r²SCAN predicts that Ga3NPSb (P3m1) has an orientationally averaged unscreened plasma frequency of 2.524 eV, an ab-plane unscreened plasma frequency of 2.965 eV, an intraband plasma frequency ωp (E ∥ c) of 1.236 eV, a direction-averaged ρλ of 57.53 10⁻¹⁶ Ω m², an in-plane ρλ product of 43.25 10⁻¹⁶ Ω m² and an out-of-plane (c-axis) ρλ product of 169.4 10⁻¹⁶ Ω m². r²SCAN predicts that Cd4S3Te (P-4m2) has a mean atomic volume of 28 Å3/atom. r2SCAN+rVV10 predicts that SnGeS3 (R-3) (remark: doubtful: it relaxed to a cell whose proportions differ from the given one's by over 8%) has a c13 of 18.54 GPa, a c33 of 18.14 GPa, a c44 of 11.40 GPa and a Poisson's ratio (Hill) of 0.282. PBEsol on HSE06 bands + SOC predicts that wurtzite zinc telluride (P63mc) has an electron mobility (directional average, 300 K) of 1190 cm² V⁻¹ s⁻¹, an electron mobility (⊥ c, 300 K) of 1110 cm² V⁻¹ s⁻¹, an electron mobility (∥ c, 300 K) of 1351 cm² V⁻¹ s⁻¹, an electron mobility parallel to the applied stress at 300 K of 1351 cm² V⁻¹ s⁻¹, an electron mobility μe at 300 K averaged over directions normal to the stress axis of 1110 cm² V⁻¹ s⁻¹ and a directionally averaged hole mobility at 300 K of 149.3 cm² V⁻¹ s⁻¹. Experimentally, ZnTe (F-43m) has an electron mobility of 340 cm²/(V s) (298 K) and a hole mobility of 100 cm²/(V s) (298 K). Experimentally, ZnTe (zincblende, F-43m) has an electron mobility of 330 cm²/(V s) and an electron mobility of 340 cm²/(V s) (300 K, intrinsic). LDA predicts that Ga5P4Sb (Cm) has a mean atomic volume of 21 Å3/atom. GFN1-xTB (tight binding) predicts that GeSi2 (Imma) (uniaxial strain ε = +0.5% along [010]) has a strain energy Es of 0.200 meV atom⁻¹ and an applied uniaxial stress (σ > 0 for tension) of 0.568 GPa. HSE06 gives NbMoSi4 (C2/m) a formation enthalpy of -0.5 eV atom⁻¹. PBEsol gives cadmium metatantalate (CdTa2O6) (C2/m) a low-frequency dielectric constant of 15. PET-OMat-S (machine-learned potential) predicts that Mn2FeCo (Pmm2) (under an applied pressure of 4 GPa) (remark: without LO-TO splitting) has a highest optical phonon frequency at Γ of 296 cm-1. r²SCAN predicts that Nb2Cr3Co (R-3m) (remark: without LO-TO splitting) has a highest optical phonon frequency at Γ of 361 cm-1. r2SCAN+D3(BJ)-ATM predicts that Sc4La3BiO12 (P1) has an average high-frequency dielectric constant of 4.857 and a directionally averaged long-wavelength refractive index of 2.204. PBEsol gives Ti2GaO (R3m) a θD^el of 512.4 K.